{"compound": "FrRb2TaO4", "space_group": "I-42m", "system": "-2% biaxial strain in the (001) plane", "method": "PET-MAD-S 1.6 (machine-learned potential)", "ΔE vs. the undeformed cell [meV atom⁻¹]": 2.295, "⟨σ∥⟩ (tension positive) [GPa]": -0.803}
{"compound": "Al₅N₂Sb₃", "space_group": "Imm2", "method": "r2SCAN meta-GGA", "remark": "doubtful: two programs disagree under PBEsol", "average distance from each atom to its closest neighbor [angstrom]": 2.153, "length of lattice vector a [angstrom]": 3.772, "unit cell dimension b [angstrom]": 19.20, "unit-cell edge length c [angstrom]": 5.426, "mean bond length between the Sb site and its 4 nearest neighbours [angstrom]": 2.638}
{"compound": "Al₂Ga₂As₃Sb", "space_group": "C2", "system": "-1% biaxial strain in the (001) plane", "method": "r²SCAN+rVV10", "atomic volume [Å³ per atom]": 23.8}
{"compound": "CdCa₂TeO₆", "space_group": "R3", "method": "r2SCAN meta-GGA", "calculated lowest direct bandgap [eV]": 2.865, "experiment": "CdCa2TeO6 (P21/c): band gap = 3.9 eV (powder, diffuse reflectance)"}
{"compound": "SnGaCu₂Sr", "space_group": "Imm2", "method": "GGA-PBEsol", "bulk modulus [GPa]": 70}
{"compound": "AlCoPtTa", "space_group": "P4mm", "method": "r2SCAN meta-GGA", "ΔHf [eV atom⁻¹]": -0.61}
{"compound": "Al₄V₄Nb₃Ta", "space_group": "Pmm2", "system": "+1% biaxial strain in the (001) plane", "method": "r2SCAN meta-GGA", "density of states within about 0.4 eV of the Fermi energy [states/eV per atom]": 0.827, "ΔE vs. the undeformed cell [meV atom⁻¹]": 2.963, "⟨σ∥⟩ (tension positive) [GPa]": 2.977}
{"compound": "PtBaTe", "space_group": "P6₃/mmc", "method": "PET-OMAD-S (machine-learned potential)", "atomic volume [Å³ per atom]": 28.2}
{"compound": "Y₂SiTe", "space_group": "P4/mmm", "method": "r2SCAN meta-GGA", "crystallographic density Dx [g/cm^3]": 5.079, "average distance from each atom to its closest neighbor [angstrom]": 2.995, "length of lattice vector a [angstrom]": 4.266, "unit-cell edge length c [angstrom]": 5.990, "mean bond length between the Te site and its 6 nearest neighbours [angstrom]": 3.009}
{"compound": "CaAuSb", "space_group": "P63mc", "system": "-1.2% uniaxial strain along [1-100]", "method": "GGA-PBEsol", "lowest optical phonon frequency at Γ (imaginary shown as negative) [cm^-1]": 51.29}
{"compound": "KInC2O6", "space_group": "R-3", "method": "HSE06 hybrid DFT", "calculated lowest direct bandgap [eV]": 6.081}
{"compound": "NaBrF₂", "space_group": "P6₃/mmc", "method": "HSE06 hybrid DFT", "remark": "without LO-TO splitting", "highest Γ-point phonon frequency [cm^-1]": 530}
{"compound": "MgRuCuSi", "space_group": "F-43m", "method": "HSE06 hybrid DFT", "remark": "doubtful: it includes the strain energy of another functional's geometry", "ΔHf [eV atom⁻¹]": -0.21}
{"compound": "GaW₂C", "space_group": "R3m", "system": "+1.2% biaxial strain in the (0001) plane", "method": "GGA-PBEsol", "density of states within about 0.2 eV of the Fermi energy [states/eV per atom]": 0.599, "avg. Fermi velocity vF [10⁵ m/s]": 4.903, "ΔE vs. the undeformed cell [meV atom⁻¹]": 2.266, "⟨σ∥⟩ (tension positive) [GPa]": 2.470}
{"compound": "cinnabar-type HgSe", "space_group": "P3221", "system": "+3% biaxial strain in the (11-20) plane, other dimensions held", "method": "DD-r²SCANH", "calculated lowest direct bandgap [eV]": 1.923, "experiment": "unstrained HgSe (F-43m): band gap = 0.0 eV (zero-gap material)"}
{"compound": "CrZnF₆", "space_group": "R3̄", "system": "+2.4% uniaxial strain along [0001]", "method": "r2SCAN meta-GGA", "lowest optical phonon frequency at Γ (imaginary shown as negative) [cm^-1]": 125.3}
{"compound": "Au2CdSiSe3Te", "space_group": "Cm", "method": "r2SCAN meta-GGA", "CBM effective mass [m_0]": 0.60}
{"compound": "Be2ZnSSe2", "space_group": "Cmc21", "method": "PBE0", "atomic volume [Å³ per atom]": 17.9}
{"compound": "SnMoNb₆", "space_group": "Pm3̄", "method": "HSE06 hybrid DFT", "remark": "without LO-TO splitting", "highest Γ-point phonon frequency [cm^-1]": 271}
{"compound": "MoV₅Si₂", "space_group": "P4̄m2", "method": "PET-MAD-S 1.6 (machine-learned potential)", "polycrystalline shear modulus in the Voigt-Reuss-Hill approximation [GPa]": 106.0, "Hill Young's modulus EH [GPa]": 270.6, "elastic stiffness c11 [GPa]": 348.4, "elastic stiffness c12 [GPa]": 131.7, "elastic stiffness c13 [GPa]": 125.7, "elastic stiffness c33 [GPa]": 352.7}
{"compound": "Al₂ZnSc₃", "space_group": "P4/mmm", "system": "+3% biaxial strain in the (110) plane", "method": "HSEsol", "density of states within about 0.2 eV of the Fermi energy [states/eV per atom]": 0.413, "ΔE vs. the undeformed cell [meV atom⁻¹]": 20.08, "⟨σ∥⟩ (tension positive) [GPa]": 5.438}
{"compound": "Ru₅Ta", "space_group": "Cmmm", "method": "GGA-PBEsol", "bulk modulus [GPa]": 311}
{"compound": "PtNi₃Fe₂", "space_group": "P4/mmm", "method": "rev-vdW-DF2", "magnetic moment per atom [μ_B/atom]": 1.22}
{"compound": "rock-salt SnSe", "space_group": "Fm-3m", "system": "+1.2% uniaxial strain along [110]", "method": "HSE06 hybrid DFT", "ΔE vs. the undeformed cell [meV atom⁻¹]": 0.712, "uniaxial stress (tension positive) [GPa]": 0.707}
{"compound": "Zn₂CdS₃", "space_group": "P3m1", "system": "+2.4% biaxial strain in the (11-20) plane, other dimensions held", "method": "PBE0@PBE", "calculated lowest direct bandgap [eV]": 3.061}
{"compound": "Al₃Hg₃Sb₃SO₂", "space_group": "Cm", "method": "HSEsol", "atomic volume [Å³ per atom]": 26.2}
{"compound": "zinc telluride", "space_group": "P6₄22", "method": "DFT-LDA", "calculated lowest direct bandgap [eV]": 0.486, "experiment": "ZnTe (cubic, F-43m): band gap = 2.25 eV (300 K)"}
{"compound": "L21 AlPd₂Zr", "method": "PET-OMat-S (machine-learned potential)", "remark": "without LO-TO splitting", "highest Γ-point phonon frequency [cm^-1]": 228}
{"compound": "AgAl₃Sc₂Se₈", "space_group": "Imm2", "method": "GGA-PBEsol", "ΔHf [eV atom⁻¹]": -1.03}
{"compound": "CdPd", "space_group": "Pnma", "method": "PET-MAD-S 1.6 (machine-learned potential)", "atomic volume [Å³ per atom]": 17.0, "experiment": "CdPd (P4/mmm): volume = 16.64 Å³/atom (diffraction)"}
{"compound": "L10 FeNi", "space_group": "P4/mmm", "system": "+0.5% biaxial strain in the (110) plane", "method": "r2SCAN meta-GGA", "calculated band gap [eV]": 0.00}
{"compound": "titanium dioxide(B)", "system": "+1.5% uniaxial strain along [001]", "method": "GGA-PBEsol", "total (electronic + ionic) dielectric constant": 31.1, "experiment": "unstrained TiO2 (phase not stated): static permittivity = 90 (ceramic, 293 K)"}